crystal & symmetry & case & theory & remark & result & experiment \\
\hline
Ir4BSi & C2/m & - & DFT-PBEsol & - & volume 14 Å³ per atom & - \\
TaW5Mo & Fmm2, #42 & - & DFT (r2SCAN) & - & volume 16 Å³ per atom & - \\
Pd2HfGe2 & I4/mmm, #139 & keeping the Co2HfGe2 lattice & DFT (r2SCAN) & - & mean distance to the nearest neighbour 2.384 Å; mean distance from the Pd site to its 4 nearest neighbours 2.346 Å & - \\
orpiment (As2S3) & P21/c, #14 & -3.6% strain applied along the [001] axis & HSE06+D3(BJ) & - & theoretical smallest direct gap 2.995 eV & unstrained As2S3 (phase not stated): smallest direct gap = 2.8 eV (single crystal, absorption) \\
RbSrCl3 & P4/mbm, #127 & - & PET-OMAD-S (machine-learned potential) & - & energy of formation -2.3 eV per atom & - \\
Sc2Ge3S3Te3 & R3m & - & r2SCAN+rVV10 & - & volume 25 Å³ per atom & - \\
Ti2Se & P63/mmc, #194 & - & optPBE-vdW & - & volume 18 Å³ per atom & Ti2Se (Pnnm): volume = 16.46 Å³/atom (diffraction) \\
NaNCO & Cm, #8 & keeping the AgNCO lattice & DD-r2SCANH & - & theoretical band gap 8.6 eV & - \\
AlB2-type NbB2 & P6/mmm, #191 & - & mBEEF & - & volume 9 Å³ per atom & - \\
Ta6Mo & I4/mmm, #139 & P = 3 GPa & revTPSS & - & density of states within about 0.2 eV of the Fermi level 1.170 states/eV per atom & - \\
Zn2GaMg & Pmma, #51 & - & MACE-MPA-0 (machine-learned potential) & without LO-TO splitting & top optical phonon 227 cm⁻¹ & - \\
CoPdB2 & P21/c, #14 & - & BEEF-vdW & - & theoretical band gap 0.0 eV & - \\